wurtzite ZnO (P63mc), (10-10) surface, 5.7 Å film / DFT-PBEsol / CBM depth below vacuum 4.59 eV [measured: electron affinity 4.6 eV ((10-10) face)]
osmium diselenide, (001)-cut slab, ~9 Å thick, outermost Se replaced by S / hybrid DFT (HSE06) / CBM depth below vacuum 4.53 eV
laitakarite (Bi4Se3) (R-3m), neutral Se-on-Bi antisite (next to 6 Se), 28-atom cell / PBE+D3(BJ) / mean radial shift ⟨Δr⟩ of the defect's first neighbours (negative if inward) -0.010 Å / maximum host-atom displacement Δr_max 0.369 Å
4H-tin disulfide, freestanding sheet, number of layers: 2 / DFT (r2SCAN) / VBM depth below vacuum 7.04 eV [measured: SnS2 (P-3m1): ionisation energy 6.44 eV (single crystal, 300 K, slight surface contamination, possible band bending, XPS)]